Calculated properties

formula	symmetry	case	functional	calculated VBM–CBM gap [eV]	expt.
B2 RuAl	Pm-3m	+1.6% biaxial strain in the (110) plane, other dimensions held	DFT-LDA	0.00	unstrained RuAl (Pm-3m): band gap = 0 eV (metallic, no gap)
Al6Nb	C2/m, no. 12	-	r²SCAN	0.00	-
CsO4Rb2Re	I-4, no. 82	-	evGW0@r2SCAN	4.76	-
F2Se2W	Cmcm, no. 63	-	HSE	1.41	-
Ag3CuSe2	Ibam	-	HSE	1.04	-
cubic perovskite F3NiTl	Pm-3m, no. 221	(110) in-plane biaxial strain of +2%	HSE	4.38	-
Cu4CdHgSn2Te8	Amm2	-	HSE	0.42	-
As2Sc3Se	P-3m1, no. 164	-	HSE03	0.00	-
Mo2NbW5	P4/mmm, no. 123	-	optB88-vdW	0.00	-
TiMo3Se2Te6	P3m1	-	mBEEF	0.00	-
HfN3TiZr	Cm, no. 8	-	LAK	0.00	-
Cd2S3Se2Sn3	R-3m, no. 166	-	HSE	0.60	-
LaAlTeSe	Pm	-1.5% uniaxial strain along [010]	HSE	0.65	-
Co3IrMo4	Pmm2, no. 25	2 GPa	r²SCAN	0.00	-
1T-NbSe2	P-3m1	-	r2SCAN+rVV10	0.00	NbSe2 (P63/mmc): band gap = 0 eV (a metal, no gap)
CrMn3V2	R-3m, no. 166	-	TM	0.00	-
FIrSe	P3m1, no. 156	at the lattice parameters of IrSF	DD-PBE0	2.05	-
H10N2Pb5Te2	C2/c, no. 15	6 GPa	HSE	1.56	-
Ge3Ta5Ti	R3, no. 146	(0001) in-plane biaxial strain of +1.6%	SG4	0.00	-
C8H9NSe	P-1, no. 2	(001) in-plane biaxial strain of -0.75%	HSEsol	2.84	-
Au6NiPd	I4/mmm, no. 139	(001) biaxial strain, ε_∥ = +2%, ε_⊥ = 0	DFT-LDA	0.00	-
MgO12V5	C2, no. 5	-1% uniaxial deformation along [100]	HSE	1.21	-
Mo3Ta4	I4/mmm, no. 139	+2% uniaxial deformation along [100]	GGA-PBEsol	0.00	-
Al3Co2Ir2Pt	Pmm2, no. 25	at the lattice parameters of Co2PtNi2Al3	MS-PBEl	0.00	-